First-principles data

crystal, symmetry, case, theory, remark, result, measured
TiTaCo6, P4/mmm, uniaxial [100] strain of +2.4%, RPBE, -, volume 12.1 Å³ per atom, -
kagome iron germanide, -, -, WC, -, density of states within about 0.2 eV of the Fermi level 0.752 states/eV per atom; spin polarisation near the Fermi level -55.72 %; largest spin moment on one atom 1.349 μB, "ordered moment = 1.7 μB (hexagonal, for Fe, neutron diffraction)"
WMoO6, P21/m, -, rVV10, -, shortest distance from Mo to its first shell of neighbours 1.691 Å; longest distance from Mo to its first shell of neighbours 2.131 Å, -
LiPb, Amm2, -, DFT-PBEsol, -, density of states within about 0.4 eV of the Fermi level 0.378 states/eV per atom, -
MgCdSe2, R3m, -1% (10-10) biaxial strain, DFT-PBE, doubtful, mean electronic relative permittivity 5.917; long-wavelength refractive index (mean over directions) 2.433, -
WMoTe4, P-3m1, +0.75% (0001) biaxial strain, rev-vdW-DF2, -, volume 25.7 Å³ per atom, -
Fe2Co3MnNi2, Pmmm, -, PET-OMat-S (machine-learned potential), without LO-TO splitting, highest zone-center phonon frequency 285 cm⁻¹, -
Pb2CGe, Cm, -, DFT-PBE, doubtful: it includes the strain energy of another functional's geometry, formation energy 0.91 eV per atom, -
MgGe2SiO5, P3m1, -, rVV10, -, formation energy -1.65 eV per atom, -
manganese dioxide, P42nm, P = 12 GPa, r2SCAN+rVV10, -, mean electron effective mass 1.18 electron masses, -
HfTiN2, C2, "(001) in-plane biaxial strain of +2.4%, no out-of-plane cell relaxation", DFT-PBEsol, -, "density of states within about 0.4 eV of the Fermi level 0.407 states/eV per atom; mean in-plane stress, positive in tension 14.04 GPa", -
Na2S, Pnma, -, HSE06@PBE, -, calculated band gap 3.22 eV, -
lanthanum lutetium oxide, P21/m, -1% (001) biaxial strain, DFT-PBEsol, -, volume 13.9 Å³ per atom, -
cadmium tin arsenide, R-3m, -, r2SCAN+D3(BJ), -, bulk modulus 76 GPa, -
SnSiO4, P2, -, HSE03, -, calculated band gap 4.12 eV, -
magnesium zirconate, P4mm, -, PBE+D3(BJ), -, calculated band gap 2.36 eV, -
GeSiO4, P21/c, -, SevenNet-l3i5 (machine-learned potential), -, volume 8.8 Å³ per atom, -
2H-copper gallium oxide, -, -, DFT (LDA), -, lattice constant a 2.942 Å; lattice constant c 11.32 Å; density 6.467 g/cm³; mean distance to the nearest neighbour 1.862 Å, CuGaO2 (R-3m): density = 6.034 g/cm³ (X-ray)
GeSiN2O, P21, "(100) in-plane biaxial strain of +2%, no out-of-plane cell relaxation", DFT (LDA), -, "energy relative to the unstrained cell 8.159 meV/atom; mean in-plane stress, positive in tension 5.290 GPa", -
arsenic tritelluride, -, "2D form, under an in-plane biaxial strain of +4.8%", WC, doubtful: the gap is so narrow that the bands may be inverted, mean electron effective mass 0.11 electron masses, -
Al2PAs, P3m1, +2% biaxial strain in the (0001) plane, MACE-MPA-0 (machine-learned potential), -, volume 22.7 Å³ per atom, -
Ag2CeAs2, P-3m1, -1% (10-10) biaxial strain, PBEsol+D3(BJ), -, calculated band gap 0.39 eV, -
Cu2ScAlO4, P-3m1, -, DFT-HSE06, -, calculated band gap 3.32 eV, -
InGa3N4, Cm, -1.5% (100) biaxial strain, DFT (LDA), -, calculated smallest direct gap 1.170 eV, "InGa3N4 (alloy, P63mc): band gap = 2.55 eV (film, 105 nm, 295 K, optical transmission)"